Simulation summary

Calculations on ordered Zr₀.₅Ti₀.₅O₂ (space group P4̄2₁m) with HSE06 hybrid DFT yield a calculated smallest direct gap of 4.038 eV. Experimentally, Zr0.5Ti0.5O2 (alloy, Pbcn) has a band gap of 3.65 eV (diffuse reflectance at room temperature).
With DFT (PBEsol), we obtain for a (101) slab of BaMgPF (space group P4/nmm) (7.8 Å film) a calculated smallest direct gap of 1.646 eV.
Calculations on LuOBr (lutetium oxide bromide) (space group R3̄m) with HSE06+D3 yield a calculated smallest direct gap of 5.195 eV.
With HSEsol+SOC, we obtain for the (001) surface of LaBrI2 (space group P21/m) (22.5 Å film) a calculated smallest direct gap of 3.270 eV.
With HISS, we obtain for a (010) slab of Sc₂BiSbO₈ (space group Cmmm) (10.4 Å film) a calculated smallest direct gap of 2.868 eV.
With r2SCAN+D3(BJ), we obtain for ordered W₀.₂Mo₀.₈S₂ (space group Cm) a calculated smallest direct gap of 1.439 eV. In the lab, W0.2Mo0.8S2 (alloy, P63/mmc) shows an optical gap of 1.82 eV (monolayer, PL emission energy, photoluminescence).
With N12-SX, we obtain for the (11-20) surface of Rb4SeTe (space group R-3m) (5.8 Å film) a calculated smallest direct gap of 2.291 eV.
Calculations on Ga2AlB2As5 (space group R3m) with HSEsol yield a calculated smallest direct gap of 0.906 eV and a hole mass (harmonic mean over directions) of 0.203 m_e.